Calculated properties

## Ga<sub>2</sub>AsSb (P3m1)
PBE results
volume per atom: 27 Å3/atom

## Cd3ZnSSe3 (R3m)
rev-vdW-DF2 results
Voigt–Reuss–Hill shear modulus: 16.12 GPa
Young's modulus (Voigt–Reuss–Hill average): 43.82 GPa
C11: 78.19 GPa
C12: 41.93 GPa
C13: 36.00 GPa

## YLuO<sub>3</sub> (P3m1), under biaxial strain of -1% in the (0001) plane
PBE0@PBE results
calculated band gap E<sub>g</sub>: 6.7 eV

## IrPt (R-3m)
SCAN results
volume per atom: 14 Å3/atom

## GeSe, sheet, +2.25% biaxial strain in its plane
LDA results
ionisation energy: 5.2 eV

## PbCaZrSnO<sub>6</sub> (F-43m)
MACE-MPA-0 (machine-learned potential) results
remark: without LO-TO splitting
top zone-centre optical mode: 791 cm⁻¹

## Pb<sub>2</sub>HfTiO<sub>6</sub> (P4/mmm), external pressure of 3 GPa
PBEsol results
harmonic mean of the directional hole effective masses: 0.415 m_0

## GeSe2 (P-3m1)
PBE+D3(BJ) results
mass density: 5.743 g/cm3
mean nearest-neighbour distance: 2.573 Å
a: 3.600 Å
lattice parameter c: 5.941 Å
mean Ge-site bond distance (CN = 6): 2.573 Å
experiment: GeSe2 (amorphous): density = 4.16 g/cm³ (293 K)

## Pb2AlTaO6 (Fm-3m)
PBEsol results
bulk elastic modulus: 189 GPa

## NaInCl4 (R-3m), at 3 GPa
PBEsol results
volume per atom: 22 Å3/atom

## Fe7W (Im-3m), +2.25% shear strain between [110] and [001]
PW91 results
density of states within about 0.2 eV of the Fermi energy: 0.601 states/eV per atom
electron spin polarization in an energy window around E<sub>F</sub>: -0.17 %
maximum local spin moment: 2.433 μB
energy difference ΔE with respect to the unstrained lattice: 2.388 meV atom⁻¹
shear stress τ: 2.888 GPa

## tetragonal BaTiO<sub>3</sub>, external pressure of 8 GPa
rigid-ion Morse (force field) results
remark: doubtful
wavenumber of the lowest-lying optical phonon at the Brillouin zone centre (negative if imaginary): 205.0 cm⁻¹

## CdZnSSe (R3m)
PBEsol results
harmonic mean of the directional hole effective masses: 0.239 m_0

## zinc blende MgTe
PBE0@PBE results
calculated band gap E<sub>g</sub>: 4.0 eV
experiment: band gap = 3.6 eV

## GeSi<sub>2</sub>N<sub>4</sub> (R3m)
PBEsol results
a: 5.580 Å
lattice parameter c: 13.74 Å
mass density: 4.971 g/cm3
mean nearest-neighbour distance: 1.846 Å

## Hg<sub>6</sub>S<sub>5</sub>Se (P3m1)
Stillinger-Weber (force field) results
remark: without LO-TO splitting
top zone-centre optical mode: 347 cm⁻¹